* MgSiSb2 in Pna21: HSE06@PBE theoretical smallest direct gap 1.528 eV
* trigonal Mg₂HfZrSi₂ in #164: SevenNet-l3i5 (machine-learned potential) lowest optical phonon at the zone centre (negative if imaginary) 71.58 cm⁻¹
* trigonal SrMg₂As₂ in #164: PBEsol mean electron effective mass 0.36 m_e
* tetragonal Mn₃Fe₃GaGe in #99, (001)-plane biaxial strain: +2.25%: PBE net magnetic moment 1.51 μB/atom
* MgHgZn2 in Fm-3m: PBEsol density 8.416 g/cm³, mean distance to the nearest neighbour 2.835 Å, lattice constant a 6.547 Å, mean distance from the Hg site to its 8 nearest neighbours 2.835 Å
* monoclinic SiGe₃O₈ in #5, (010)-plane biaxial strain: -1.6%: PBE volume 15.1 Å³/atom
* trigonal HgZn₅S₆ in #156: PBEsol+U volume 19.4 Å³/atom
* Ni2ZnGe in Fm-3m: PBEsol volume 11.7 Å³/atom
* tetragonal Ru2Si3 in P-4c2, +1.5% biaxial strain in the (001) plane: HSE06@PBE theoretical smallest direct gap 0.688 eV; vs measured: unstrained Ru2Si3 (high-temperature, P-4c2): band gap 0.44 eV (thermal gap)
* simple cubic Bi in Pm-3m: PET-MAD-S 1.6 (machine-learned potential) volume 34.5 Å³/atom; vs measured: Bi (R-3m): volume 35.38 Å³/atom (diffraction)
* rhombohedral Ge₂ZrTiO₆ in #160: MACE-MPA-0 (machine-learned potential) volume 14.0 Å³/atom
* rhombohedral InAlPAs in #160: PET-OMAD-S (machine-learned potential) volume 24.1 Å³/atom
* WMoSe4 in C2/m, -4.5% uniaxial strain along [010], other dimensions held: PBE+D3(BJ) energy relative to the unstrained cell 27.91 meV/atom, uniaxial stress, positive in tension -10.57 GPa
* rock salt lithium iodide, -3% biaxial strain in (001), no Poisson relaxation: PBEsol static dielectric constant 11.8; vs measured: unstrained LiI (Fm-3m): static permittivity 16.85
* trigonal ScInAl₂N₄ in #156: PBEsol lattice constant a 3.308 Å, lattice constant c 10.63 Å, density 4.446 g/cm³, mean distance to the nearest neighbour 1.965 Å, shortest distance from In to its first shell of neighbours 2.094 Å, longest distance from In to its first shell of neighbours 2.202 Å
* rhombohedral Ni₄Zn in #166: PBE lattice constant a 2.537 Å, lattice constant c 30.57 Å, density 8.774 g/cm³, mean distance to the nearest neighbour 2.495 Å, shortest distance from Zn to its first shell of neighbours 2.537 Å, longest distance from Zn to its first shell of neighbours 2.547 Å
* monoclinic Ni₄Si₃Ge in #6: MACE-MPA-0 (machine-learned potential) volume 12.5 Å³/atom
* monoclinic Al₄Te₂SeS in #6, (100)-plane biaxial strain: +0.5%: PBE volume 29.3 Å³/atom
* In3Ga2Al2As7 in R3m, +1% biaxial strain in the (0001) plane: PBEsol strain normal to the (0001) plane -0.536 %
* nickel(II) bromide, atomically thin sheet: PBEsol lowest optical phonon at the zone centre (negative if imaginary) 107.3 cm⁻¹
* Nb5Ge3 in I4/mcm, -4.5% biaxial strain in the (110) plane: PBE volume 16.0 Å³/atom
* orthorhombic Ba₂Ge in #62, -1% [100] uniaxial strain: PBE longest distance from Ba to its first shell of neighbours 3.628 Å, mean transverse strain 0.293 %
* monoclinic MgZn₂O₃ in #8, Cm-type order, 44% pairs of dissimilar atoms: r²SCAN+D4 (remark: doubtful: it includes the strain energy of another functional's geometry) formation energy -2.12 eV/atom
* Nb4AsP3 in C2: r2SCAN lattice constant a 4.763 Å, lattice constant b 11.52 Å, lattice constant c 4.763 Å, density 6.857 g/cm³, mean distance to the nearest neighbour 2.545 Å, β of the conventional cell 90.40 °
* monoclinic TiPt₇Si₅Ge₃ in #6, +2.25% [100] uniaxial strain: LDA density of states within about 0.4 eV of the Fermi level 0.413 states/eV per atom, energy relative to the unstrained cell 3.188 meV/atom, uniaxial stress, positive in tension 2.867 GPa
* ilmenite-type MnSnO3 in R-3: mBJ net magnetic moment 0.00 μB/atom
* monoclinic PdCu₅ in #12: PBE+SOC theoretical band gap 0.00 eV
* hexagonal chromium diboride in #194: PBEsol formation energy -0.46 eV/atom; vs measured: CrB2 (P6/mmm): formation enthalpy -130 kJ/mol (298 K)
* CuPt-ordered InGaAs₂ in #160: PBE lattice constant a 4.223 Å, lattice constant c 20.74 Å, density 5.200 g/cm³, mean distance to the nearest neighbour 2.539 Å, shortest distance from In to its first shell of neighbours 2.627 Å, longest distance from In to its first shell of neighbours 2.676 Å
* 2H-SiGe, +1.2% [112̄0] uniaxial strain: GFN1-xTB (tight binding) volume 23.3 Å³/atom
* orthorhombic MnFe₂CoNi₈ in #25, +1.2% [010] uniaxial strain: PBE volume 11.2 Å³/atom
* tetragonal Ni₂AlSb in #99, (100)-plane biaxial strain: -1.5%: PBE volume 14.9 Å³/atom